Calculated properties

Compound, Space group, Case, lab value, Functional, Remark, Result
rhombohedral Mg2Ni3As (magnesium nickel arsenide), "R-3m, no. 166", "neutral vacancy on the nickel sublattice (V_Ni), 24-atom host supercell, chemical potentials taken from the elemental phases", -, r2SCAN-L, doubtful: it includes the strain energy of another functional's geometry, E_form 0.96 eV
B20 NiSi, P213, "(001) surface, 6.7 Å film", -, GGA-PBEsol, -, specific surface energy 1.13 J m-2
NiAs-type SnCu, -, "silver atom occupying a copper lattice site (Ag_Cu), 1-in-16 replacement", -, GGA-PBEsol, doubtful, electronic density of states near the Fermi level (within about 0.4 eV) 0.301 states/eV per atom
tetragonal SrLaGe4 (strontium lanthanum germanide), "I-4m2, no. 119", "neutral vacancy on the strontium sublattice (V_Sr), cell size N_atoms = 30", -, GGA-PBEsol, -, electronic density of states near the Fermi level (within about 0.4 eV) 0.369 states/eV per atom
orthorhombic K2AgVS4 (potassium silver vanadium sulfide), "Fddd, no. 70", -, volume 26.18 Å³/atom (diffraction), GGA-PBEsol, -, mean atomic volume 25.2 Å3/atom
trigonal Ta3TiV2C6 (tantalum titanium vanadium carbide), "P3m1, no. 156", "germanium atom occupying a carbon lattice site (Ge_C) (site 2 of 6), 1-in-24 replacement", -, HISS, "doubtful: the cells may differ in a second way, such as a distortion that only some of them made, so their differences needn't come from the stated change", electronic density of states near the Fermi level (within about 0.4 eV) 0.252 states/eV per atom
monoclinic In5Ga2P4As3, "Cm, no. 8", "oxygen atom occupying a phosphorus lattice site (O_P) (site 3 of 4), 1-in-12 replacement", -, mBEEF, doubtful: it includes the strain energy of another functional's geometry, substitution energy -0.77 eV
Au2Cu, P-62m, "(10-10) surface, 6.5 Å film", -, vdW-DF-C09, -, WF 5.02 eV
CoPdSi4, R-3m, "(11-20) surface, 3.9 Å film", -, GGA-PBEsol, -, specific surface energy 1.48 J m-2
MAX-phase Mo2GaC, -, "lithium atom occupying a molybdenum lattice site (Li_Mo), 1-in-16 replacement", -, HSE, -, substitution energy -0.39 eV
hexagonal intermetallic Mg3Y3AuCu2, "P-62m, no. 189", -, -, PET-OMAD-S (machine-learned potential), without LO-TO splitting, maximum zone-center phonon frequency (no LO-TO splitting) 274 cm-1
cubic intermetallic Mo15Co, "Pm-3m, no. 221", "tantalum atom occupying a molybdenum lattice site (Ta_Mo) (site 4 of 4), 1-in-30 replacement", -, PBEsol+DMFT, -, maximum long-time d-shell magnetic moment in the paramagnetic phase 1.041 μB; maximum equal-time d-shell moment 1.763 μB